Calculated properties

ZrTa3C4 (C2/m), +0.5% biaxial strain in the (001) plane; PET-OMat-S (machine-learned potential); atomic volume 11.7 A^3/atom
K4LiAlF8 (C2/m); GGA-PBE; electron effective mass m* 0.61 m_e
Sn$_3$Se$_2$Te (Immm); HSE06 hybrid DFT (remark: doubtful: the step to a band edge, which was taken from another method's bands, may not hold here); calculated band gap 0.00 eV
α-trisilicon tetranitride; GGA-PBE (remark: doubtful); heat of formation -1.10 eV/atom; vs lab value: formation enthalpy = -828.7 kJ/mol (powder, 298.15 K, fluorine combustion calorimetry)
MgSn3O4 (Amm2); r2SCAN meta-GGA (remark: doubtful: the cells may differ in a second way, such as a distortion that only some of them made, so their differences needn't come from the stated change); atomic volume 16.1 A^3/atom
CuCrTiS$_4$ (Imma), biaxially strained by +0.5% in the (100) plane; r2SCAN meta-GGA; unit-cell parameter a 6.948 Å; cell parameter along the b axis 7.127 Å; c-axis lattice parameter 9.960 Å; crystal density 3.928 g/cm³; mean NN distance 2.309 Å; shortest Cu–neighbor distance in the first coordination shell 2.260 Å; vs lab value: unstrained CuCrTiS4 (spinel, Fd-3m): density = 3.93 g/cm³ (X-ray density)
SnCdSSe (Pm), biaxially strained by +3% in the (001) plane; rev-vdW-DF2; atomic volume 25.3 A^3/atom
W3CrB8 (P3m1); DFT-LDA (remark: doubtful: it includes the strain energy of another functional's geometry); heat of formation -0.38 eV/atom